crystal & symmetry & case & theory & remark & result & observed \\
\hline
elemental silicon & - & (111) facet, 9.4 Å slab, dangling bonds saturated with H & PBE0@PBE & - & EA 3.10 eV & - \\
wurtzite GaSb & P63mc & (10-10) surface, 7.5 Å film & r²SCAN & - & mean distance to the closest neighbouring atom 2.615 Å; extent of the slab's atomic coordinates along the surface normal 5.592 Å; minimum distance between any two atoms 2.580 Å & - \\
InTl & R$\bar{3}$m, no. 166 & (11$\bar{2}$0) facet, d$_{slab}$ = 10.4 Å & r²SCAN & - & density of states N(E) averaged over approximately E$_{F}$ ± 0.2 eV 0.601 states/eV per atom & - \\
AlScN$_{2}$ & P4/mmm, no. 123 & (110) facet, d$_{slab}$ = 6.4 Å & r²SCAN & - & ionization energy 3.69 eV & - \\
WMoGeSi3 & P4mm & Nb substituting for Mo, 1 in 4 & MACE-MPA-0 (machine-learned potential) & - & substitution energy E$_{sub}$ 0.22 eV & - \\
Al$_{3}$Ga$_{5}$As$_{8}$ & P3m1, no. 156 & neutral As-on-Ga antisite defect (site 2 of 5), 48-atom host supercell, chemical potentials taken from the elemental phases & r²SCAN & - & energy of formation 2.31 eV & - \\
Ni$_{2}$AsSb & P$\bar{6}$m2, no. 187 & neutral As-on-Ni antisite defect, cell size N$_{atoms}$ = 32 & GGA-PBE & - & mean outward displacement of first-shell atoms from the defect site 0.123 Å; maximum atomic displacement in the host lattice 0.194 Å & - \\
SnGeN$_{2}$ & Ima2, no. 46 & (010) facet, d$_{slab}$ = 11.5 Å & GGA-PBEsol & - & EA 3.90 eV & - \\
GaAl$_{2}$P$_{2}$As & Imm2, no. 44 & neutral Ga-on-Al antisite defect, cell size N$_{atoms}$ = 30 & HSE06@PBE & - & calculated largest spacing between adjacent energy levels near the Fermi level 2.096 eV; calculated energy of the lowest unoccupied state relative to the highest occupied state 2.096 eV & - \\
hexagonal cupric sulfide & - & neutral S vacancy (5-fold site), cell size N$_{atoms}$ = 36 & GGA-PBE & - & mean outward displacement of first-shell atoms from the defect site -0.460 Å; maximum atomic displacement in the host lattice 0.603 Å & - \\
4Hc-tantalum(IV) selenide & P6$_{3}$mc, no. 186 & Sb-on-Se substitution (site 2 of 4), 1-in-24 replacement & PBE+D3(BJ) & - & substitution energy E$_{sub}$ 1.87 eV & - \\
Al$_{2}$Ga$_{2}$InAs$_{5}$ & Imm2, no. 44 & - & TPSS & doubtful: it includes the strain energy of another functional's geometry & formation enthalpy -0.35 eV atom⁻¹ & - \\
Ni$_{2}$GeSi & Pmn2$_{1}$, no. 31 & (010) facet, d$_{slab}$ = 10.5 Å & PET-OMat-S (machine-learned potential) & - & surface energy 1.54 J m-2 & - \\
Pt & Fm-3m & (001) surface, 11.8 Å film & GGA-PBEsol & - & mean distance to the closest neighbouring atom 2.742 Å; extent of the slab's atomic coordinates along the surface normal 9.662 Å; minimum distance between any two atoms 2.732 Å & - \\
SnTiHf$_{4}$SiGeO$_{16}$ & Pmmm, no. 47 & - & r²SCAN & doubtful: it includes the strain energy of another functional's geometry & ΔH$_{mix}$ relative to Hf$_{4}$Sn$_{2}$SiGeO$_{16}$ (Pmmm) and Hf$_{4}$Ti$_{2}$SiGeO$_{16}$ (Pmmm) 6.082 meV/atom & - \\
IrRh$_{3}$O$_{8}$ & C2/m, no. 12 & - & optB88-vdW & - & density of states N(E) averaged over approximately E$_{F}$ ± 0.4 eV 0.550 states/eV per atom & - \\
Pd$_{2}$CoFe & Pmmm, no. 47 & (110) facet, d$_{slab}$ = 8.7 Å & LDA & - & density of states N(E) averaged over approximately E$_{F}$ ± 0.2 eV 1.113 states/eV per atom; spin polarisation near the Fermi level -73.86 %; maximum site-projected spin moment 2.988 μB & - \\
In2Ga3AlSb5As & Cm & - & r²SCAN & - & average bond length from As to its 4 closest atoms 2.570 Å; average bond length from Sb to its 4 closest atoms 2.715 Å & - \\
ZnHg$_{2}$Te$_{3}$ & Imm2, no. 44 & (010) facet, d$_{slab}$ = 6.7 Å & r²SCAN & - & ionization energy 5.20 eV & - \\
AlVMnB$_{2}$ & C2/m, no. 12 & - & MACE-MPA-0 (machine-learned potential) & - & average volume per atom 9.6 A^3/atom & - \\
perovskite potassium trifluoronickelate & - & O-on-F substitution, doped with 16.7% oxygen & WC & not the ground state; doubtful: the moment doesn't fit the electron count, so bands are partly filled on this k-mesh & M$_{tot}$ per cell 3.713 μB; maximum site-projected spin moment 1.344 μB & - \\
Nb2RuPt & P4/mmm & neutral Nb-on-Pt antisite, 32-atom cell & GGA-PBEsol & - & density of states N(E) averaged over approximately E$_{F}$ ± 0.4 eV 0.775 states/eV per atom & - \\
Sb$_{2}$AsS$_{2}$ & C2/m, no. 12 & (110) facet, d$_{slab}$ = 11.0 Å & GGA-PBEsol & - & ionization energy 5.06 eV & - \\
2H graphite (carbon) & - & freestanding sheet, 3 ML & PW91 & doubtful & workfunction 4.33 eV & C (graphene monolayer, P63/mmc): work function = 4.4 eV (monolayer, UPS) \\